First-principles data

Task: estimate the HSE06 result for CsPbO6I in P312, no. 149 (fixed CsGeO6I cell).
Answer: computed VBM–CBM gap 4.40 eV

Q: What does HSE06 give for RbKSb2S4 in C2, no. 5?
A: The unit-cell parameter a is 8.979 Å, the b-axis lattice constant is 9.744 Å, the lattice parameter c is 6.896 Å, the D_calc is 3.193 g/cm3, the mean nearest-neighbour distance is 2.649 Å and the β (conventional cell) is 121.2 degrees.

Task: estimate the r²SCAN result for wurtz-stannite Cu2ZnSiS4.
Answer: longest center-to-vertex distance in the Cu coordination polyhedron 2.305 Å

Q: What does LDA give for MgCN2 in R-3m?
A: The mean atomic volume is 10.6 A^3/atom.

Q: What does LDA give for TiNbC in Cm, no. 8?
A: The DOS within ~0.4 eV of EF is 0.735 states/eV per atom.

Task: estimate the r²SCAN result for Zr3Pt3Ge2C in I-4m2, no. 119.
Answer: hole effective mass mh* harmonically averaged over directions 0.286 m_e

Q: What does PET-OMAD-S (machine-learned potential) give for In4GaSb5 in Imm2, no. 44?
A: The mean atomic volume is 33.3 A^3/atom.

Q: What does r2SCAN+SOC give for A15 Nb3Ge in Pm-3n, no. 223 (+1.5% strain applied along the [110] axis)?
A: The DOS within ~0.2 eV of EF is 1.285 states/eV per atom, the energy difference ΔE with respect to the unstrained lattice is 0.789 meV per atom and the applied uniaxial stress (σ > 0 for tension) is 2.083 GPa.

Q: What does MACE-MPA-0 (machine-learned potential) give for HfMoInN in P-3m1?
A: The minimum optical phonon frequency ω_min at the Γ point (imaginary modes negative) is 43.46 cm⁻¹.

Q: What does PBEsol give for VAlB in Cmcm, no. 63?
A: The computed VBM–CBM gap is 0.00 eV.

Task: estimate the r²SCAN result for InAl2B2As5 in R3m, no. 160.
Answer: unit-cell parameter a 3.819 Å, lattice parameter c 48.08 Å, D_calc 4.635 g/cm3, mean nearest-neighbour distance 2.262 Å, d_min(As–first shell) 2.074 Å and longest center-to-vertex distance in the As coordination polyhedron 2.525 Å

Q: What does r2SCAN+rVV10 give for Zr3S2Se2Te2 in P3m1, no. 156?
A: The DOS within ~0.2 eV of EF is 0.177 states/eV per atom.

Task: estimate the AK13 result for K2SrCdCl6 in Fm-3m, no. 225.
Answer: hole effective mass mh* harmonically averaged over directions 1.279 m_e

In the lab, CsNaS (P4/nmm) shows a volume of 30.43 Å³/atom (diffraction).
Task: estimate the r²SCAN result for CsNaS in P4/nmm, no. 129.
Answer: mean atomic volume 30.2 A^3/atom

Task: estimate the PBEsol+SOC result for CoHgC4N4Se3S in P1, no. 1.
Answer: total magnetic moment per atom 0.21 μB/atom

In the lab, TaPd2 (Immm) shows a = 2.896, b = 3.79, c = 8.397 Å (diffraction, on the paper's own axes).
Task: estimate the r²SCAN result for TaPd2 in Immm (-2.25% uniaxial strain along [001]).
Answer: unit-cell parameter a 2.869 Å, b-axis lattice constant 3.902 Å, lattice parameter c 8.253 Å, D_calc 14.16 g/cm3, mean nearest-neighbour distance 2.748 Å and d_min(Ta–first shell) 2.754 Å

Q: What does HISS give for Y2Ag2Sn in P2/m, no. 10?
A: The mean atomic volume is 23.9 A^3/atom.

Task: estimate the MACE-MPA-0 (machine-learned potential) result for CMn2 in P-3m1 (remark: without LO-TO splitting).
Answer: highest Γ-point phonon frequency 540 cm⁻¹

Q: What does r2SCAN+SOC give for Mg4PdAg in P4/mmm, no. 123?
A: The ΔEf is -0.34 eV atom⁻¹.

Task: estimate the evGW0@r2SCAN result for BiN2F5 in Immm, no. 71.
Answer: computed Eg^dir 7.040 eV

Task: estimate the PET-OMAD-S (machine-learned potential) result for Rb2AuAgTe2 in C2/m, no. 12.
Answer: ΔEf -0.56 eV atom⁻¹

Task: estimate the r²SCAN result for Hg4SnSe5 in I4/mmm, no. 139.
Answer: DOS within ~0.2 eV of EF 0.250 states/eV per atom

Q: What does HSE06 give for TiOsTe in F-43m, no. 216?
A: The computed VBM–CBM gap is 1.39 eV.

Q: What does WC give for KAgZrF6 in P312 (at 5 GPa)?
A: The computed VBM–CBM gap is 3.16 eV.

Task: estimate the PBEsol+D3(BJ) result for Na6OSe2 in P-3m1, no. 164.
Answer: computed Eg^dir 1.415 eV

Q: What does DD-PBE0 give for BaCaZnTe3 in Cmcm, no. 63?
A: The computed Eg^dir is 2.461 eV.

Q: What does LDA give for Zr2TiPt in P4/mmm, no. 123?
A: The elastic Debye temperature θD is 293.1 K.

In the lab, AgAlS2 (chalcopyrite, I-42d) at ambient pressure shows a refractive index of 2.3.
Task: estimate the PBEsol result for AgAlS2 in Pna21 (at 4 GPa).
Answer: minimum optical phonon frequency ω_min at the Γ point (imaginary modes negative) 29.25 cm⁻¹, average high-frequency dielectric constant 6.199 and long-wavelength refractive index n∞ averaged over polarisation directions 2.490

Task: estimate the r²SCAN result for NbTi2SiC4 in P3m1, no. 156.
Answer: minimum optical phonon frequency ω_min at the Γ point (imaginary modes negative) 95.21 cm⁻¹

Q: What does r²SCAN give for RhPd5 in P4/mmm (-1% biaxial strain in the (100) plane)?
A: The mean atomic volume is 14.6 A^3/atom.

Q: What does HSE06 give for Sc6AlGaSi4 in C2/m, no. 12 (ε_biax = +0.8% in the (001) plane)?
A: The mean atomic volume is 18.9 A^3/atom.

Q: What does r²SCAN give for CsRbNa2Ti2O6 in Amm2 (+1.2% uniaxial strain along [100])?
A: The mean atomic volume is 15.4 A^3/atom.